Computed values

At the LDA level, SnO (Pmn2_1) (biaxially strained by -1% in the (010) plane) shows a volume of 17.4 A^3/atom. Experimentally, unstrained SnO (P4/nmm) has a volume of 18.13 Å³/atom (296 K, diffraction). At the PET-MAD-S 1.6 (machine-learned potential) level, Na6CS (Pmmm) shows a volume of 26.2 A^3/atom. According to LDA, CsO3Cl (R3m) has a volume of 17.3 A^3/atom. Experiment gives it a volume of 19.67 Å³/atom (298 K, diffraction). At the r2SCAN level, β-Ti3Au (Pm-3n) (biaxially strained by +0.8% in the (001) plane) shows a volume of 16.6 A^3/atom. In the lab, unstrained Ti3Au (Pm-3n) shows a volume of 16.54 Å³/atom (diffraction). At the EAM (force field) level, CoFe (Imma) (biaxially strained by -0.8% in the (001) plane) shows a volume of 11.2 A^3/atom. In experiments on unstrained CoFe (Pm-3m), the volume is 11.66 Å³/atom (diffraction). At the r2SCAN level, MgCuO2 (P21/m) shows a volume of 9.8 A^3/atom. At the PET-MAD-S 1.6 (machine-learned potential) level, Hf4Co7Ge6 (Im-3m) (biaxially strained by -3% in the (001) plane) shows a volume of 13.3 A^3/atom. According to PBE+D3, demicheleite-(Br) (BiSBr) (biaxially strained by +1.5% in the (100) plane) has a volume of 28.3 A^3/atom. In the lab, unstrained BiSBr (Pnma) shows a volume of 26.00 Å³/atom (diffraction).